Calculations on ZnMn2Ti3P6O24 in R3, #146 with HSE06 hybrid DFT yield a computed bandgap of 3.68 eV. Measurements on Zn2In2O5 (phase not stated) find a band gap of 2.9 eV (3.6e+20 carriers per cm³). Calculations on Zn2In2O5 in R3m with HSE06 hybrid DFT yield a computed bandgap of 2.46 eV. With r2SCAN meta-GGA, we obtain for AgLi4F5 in R-3m, #166 a computed bandgap of 2.76 eV. Experimentally, MgCsCl3 (P63/mmc) has a band gap of 8.5 eV. With an optimally tuned hybrid with spin-orbit coupling, we obtain for hexagonal perovskite MgCsCl3 a computed bandgap of 8.87 eV. In the lab, AgIn0.5Ga0.5Te2 (alloy, I-42d) shows a band gap of 1.14 eV (film, optical absorption). Calculations on ordered AgIn0.5Ga0.5Te2 in I-4, #82 with an optimally tuned hybrid with spin-orbit coupling yield a computed bandgap of 1.10 eV. With r2SCAN meta-GGA, we obtain for barite (BaSO4) a computed bandgap of 7.02 eV. With HSE06 hybrid DFT, we obtain for BeHg3Te4 in P-43m, #215 a computed bandgap of 0.93 eV. Calculations on WHgO4 in C2/c, #15 with HSE06 hybrid DFT yield a computed bandgap of 3.74 eV. Calculations on Ag3SbO4 in P-3m1, #164 with HSE06 hybrid DFT yield a computed bandgap of 0.95 eV. With r2SCAN meta-GGA, we obtain for Mn2LaP2 in I4/mmm, #139 a computed bandgap of 0.00 eV. Calculations on NbTlO4 in P2/c, #13 with r2SCAN meta-GGA yield a computed bandgap of 2.62 eV. With r2SCAN meta-GGA, we obtain for VRb2F6 in I4/mmm, #139 a computed bandgap of 0.87 eV.